When MgSn3O4 [P-1] is calculated with MACE-MPA-0 (machine-learned potential), the formation energy from the elements is -1.66 eV/atom. When LaSbTe [P4/nmm] is calculated with PBEsol, the formation energy from the elements is -1.29 eV/atom. When VCoSi [F-43m] is calculated with rSCAN, the formation energy from the elements is -0.54 eV/atom. We ran MACE-MPA-0 (machine-learned potential) on Ga3PAs2 [Imm2] and found that its formation energy from the elements is -0.38 eV/atom. When LuGa3O6 [Cm] is calculated with PBE, the formation energy from the elements is -2.28 eV/atom. We ran PET-MAD-S 1.6 (machine-learned potential) on In3Al2GaAs3Sb3 [Cm] and found that its formation energy from the elements is -0.27 eV/atom. When In3P2Sb [Imm2] is calculated with PBE+D4, the formation energy from the elements is -0.13 eV/atom. When Ga2AlInAs3Sb [Cm] is calculated with PBEsol, the formation energy from the elements is -0.22 eV/atom. We ran MACE-MPA-0 (machine-learned potential) on NbBiLiKO6 [R3] and found that its formation energy from the elements is -1.89 eV/atom. When a sheet of Janus PtSSe [P3m1] (1 layer) is calculated with LDA (remark: doubtful: it includes the strain energy of another functional's geometry), the formation energy from the elements is -0.37 eV/atom. We ran PBEsol on Sc3InYN5 [Cm] and found that its formation energy from the elements is -1.56 eV/atom. When Al4GaAs5 [I-4] is calculated with PBEsol, the formation energy from the elements is -0.41 eV/atom. We ran r2SCAN on Ga5AlAs4Sb2 [P1] and found that its formation energy from the elements is -0.38 eV/atom. We ran r2SCAN on NiMg3K4F12 [Im-3m] and found that its formation energy from the elements is -3.37 eV/atom. We ran PBEsol on AuPd2Pt12 [C2/m] (remark: doubtful: it includes the strain energy of another functional's geometry) and found that its formation energy from the elements is 0.02 eV/atom. We ran rSCAN on a 2D slab of CrSiTe3 (chromium silicon tritelluride) (remark: doubtful: it includes the strain energy of another functional's geometry) and found that its formation energy from the elements is -0.31 eV/atom. When Cu2SnS3 (dicopper tin trisulfide) [Cc] is calculated with PBE (remark: doubtful: it includes the strain energy of another functional's geometry), the formation energy from the elements is -0.31 eV/atom. Experiment gives it a formation enthalpy of -263.8 kJ/mol (powder, measured enthalpy of 2CuS + SnS reaction). When HfTe2 (hafnium(IV) telluride) [P-3m1] is calculated with r2SCAN (remark: doubtful: it includes the strain energy of another functional's geometry), the formation energy from the elements is -0.96 eV/atom. When Mn2CrSe3 [Immm] is calculated with PET-OMat-S (machine-learned potential), the formation energy from the elements is -0.34 eV/atom. When MnW3 [R-3m] is calculated with LDA, the formation energy from the elements is 0.13 eV/atom. We ran AM05 on ZrTi3GaAl3 [Pm] (remark: doubtful: it includes the strain energy of another functional's geometry) and found that its formation energy from the elements is -0.43 eV/atom. When InLa3 [Fm-3m] is calculated with PET-MAD-S 1.6 (machine-learned potential), the formation energy from the elements is -0.28 eV/atom. We ran PBE on Ni2Pt2Si3Ge [I4mm] (remark: doubtful: it includes the strain energy of another functional's geometry) and found that its formation energy from the elements is -0.39 eV/atom. We ran r2SCAN on Y7InO12 [Pm] and found that its formation energy from the elements is -3.58 eV/atom.